{"compound": "B2 AlNi", "system": "-1% equibiaxial strain in (001)", "method": "MEAM (force field)", "remark": "without LO-TO splitting", "highest optical phonon frequency at Γ [cm-1]": 313}
{"compound": "alpha-Ga2O3", "space_group": "R-3c", "method": "DFT (PBEsol)", "remark": "without LO-TO splitting", "highest optical phonon frequency at Γ [cm-1]": 670, "observed": "Ga2O3 (corundum, R-3c): highest zone-centre phonon 686.7 cm⁻¹ (film, Raman scattering)"}
{"compound": "potassium copper chromium nitride KCuCrN2", "space_group": "P-4m2", "method": "PET-OMat-S (machine-learned potential)", "remark": "without LO-TO splitting", "highest optical phonon frequency at Γ [cm-1]": 516}
{"compound": "In6P5As", "space_group": "C222", "system": "-2.4% biaxial strain in the (001) plane, other dimensions held", "method": "DFT (PBE)", "remark": "without LO-TO splitting", "highest optical phonon frequency at Γ [cm-1]": 336}
{"compound": "intermetallic Cu6InBi", "space_group": "Pmm2", "method": "PET-OMat-S (machine-learned potential)", "remark": "without LO-TO splitting", "highest optical phonon frequency at Γ [cm-1]": 211}
{"compound": "strontium zirconium titanium oxide Sr3ZrTi2O9", "space_group": "P4/mmm", "method": "MACE-MPA-0 (machine-learned potential)", "remark": "without LO-TO splitting", "highest optical phonon frequency at Γ [cm-1]": 801}
{"compound": "Cl2KPPb2", "space_group": "P-6m2", "system": "P = 6 GPa", "method": "PBE+D3(BJ)", "remark": "without LO-TO splitting", "highest optical phonon frequency at Γ [cm-1]": 278}
{"compound": "Hg2SSe2TeZn2", "space_group": "P3m1", "method": "DFT (PBEsol)", "remark": "without LO-TO splitting", "highest optical phonon frequency at Γ [cm-1]": 299}
{"compound": "Ta2TiVC4", "space_group": "P2/m", "method": "MACE-MPA-0 (machine-learned potential)", "remark": "without LO-TO splitting", "highest optical phonon frequency at Γ [cm-1]": 725}
{"compound": "gallium aluminum phosphide GaAl2P3", "space_group": "Imm2", "method": "PET-OMat-S (machine-learned potential)", "remark": "without LO-TO splitting", "highest optical phonon frequency at Γ [cm-1]": 431}
{"compound": "manganese gallium aluminum phosphide Mn4GaAlP4", "space_group": "C2/m", "method": "SevenNet-0 (machine-learned potential)", "remark": "doubtful: it relaxed to a cell whose proportions differ from the given one's by over 8%; without LO-TO splitting", "highest optical phonon frequency at Γ [cm-1]": 390}
{"compound": "HfPtS2Se2", "space_group": "Pm", "system": "uniaxially strained by -3% along [010]", "method": "SevenNet-0+D3(BJ) (machine-learned potential)", "remark": "without LO-TO splitting", "highest optical phonon frequency at Γ [cm-1]": 297}